Computed values

PBEsol run on LBO (lithium triborate) finished: mean atomic volume = 8.9 A^3/atom; vs experimental value: volume = 8.98 Å³/atom (123 K, diffraction)
r²SCAN0 run on 1T-nickel ditelluride (space group P-3m1, no. 164) finished: mean atomic volume = 23.7 A^3/atom; vs experimental value: volume = 22.94 Å³/atom (diffraction)
r²SCAN run on vacancy-ordered double perovskite cesium hexabromotellurate finished: mean atomic volume = 37.7 A^3/atom; vs experimental value: volume = 35.71 Å³/atom (diffraction)
optB86b-vdW run on tetragonal RhGa3 (space group P42/mnm, no. 136) finished: mean atomic volume = 17.6 A^3/atom; vs experimental value: RhGa3 (Cmc21): volume = 15.56 Å³/atom (diffraction)
PET-OMATPES (a learned potential that was trained on r²SCAN), at its own relaxed structure and not DFT's run on zinc-blende ZnS (space group F-43m) finished: mean atomic volume = 19.6 A^3/atom; vs experimental value: volume = 19.78 Å³/atom (diffraction)
PBE+D3 run on tetragonal Na3WO4Cl (space group P4/nmm, no. 129) (remark: D3 may have made this false) finished: mean atomic volume = 16.6 A^3/atom; vs experimental value: volume = 16.83 Å³/atom (293 K, diffraction)
r²SCAN, at 300 K with vibrations run on orthorhombic lanthanum gallate finished: mean atomic volume = 11.9 A^3/atom; vs experimental value: volume = 11.78 Å³/atom (diffraction)
r²SCANh run on monoclinic Bi7O5F11 (space group C2, no. 5) finished: mean atomic volume = 14.8 A^3/atom; vs experimental value: volume = 14.85 Å³/atom (293 K, diffraction)
PET-MAD (a learned potential that was trained on r²SCAN), at its own relaxed structure and not DFT's run on orthorhombic mercuric sulfate (HgSO4) (space group Pmn21, no. 31) finished: mean atomic volume = 12.8 A^3/atom; vs experimental value: volume = 12.65 Å³/atom (diffraction)
MS2 run on Ti4Ni2O (space group Fd-3m) finished: mean atomic volume = 12.7 A^3/atom; vs experimental value: volume = 12.98 Å³/atom (diffraction)
optB88-vdW run on alpha-sodium antimony disulfide finished: mean atomic volume = 24.0 A^3/atom; vs experimental value: NaSbS2 (P-1): volume = 23.95 Å³/atom (diffraction)
vdW-DF3-opt2 run on orthorhombic thorium sesquisulfide (Th2S3) (space group Pnma, no. 62) finished: mean atomic volume = 22.9 A^3/atom; vs experimental value: volume = 23.61 Å³/atom (diffraction)
optB86b-vdW run on orthorhombic europium trifluoride finished: mean atomic volume = 12.8 A^3/atom; vs experimental value: volume = 12.74 Å³/atom (diffraction)
optB86b-vdW run on orthorhombic ytterbium(II) chloride (YbCl2) (space group Pbca, no. 61) finished: mean atomic volume = 24.3 A^3/atom; vs experimental value: volume = 25.61 Å³/atom (diffraction)
revPBE+D3 run on KYbSiS4 (space group P21) finished: mean atomic volume = 23.2 A^3/atom; vs experimental value: volume = 24.10 Å³/atom (298 K, diffraction)
LDA run on hexagonal YAuGe (space group P63mc, no. 186) finished: mean atomic volume = 19.7 A^3/atom; vs experimental value: volume = 20.52 Å³/atom (diffraction)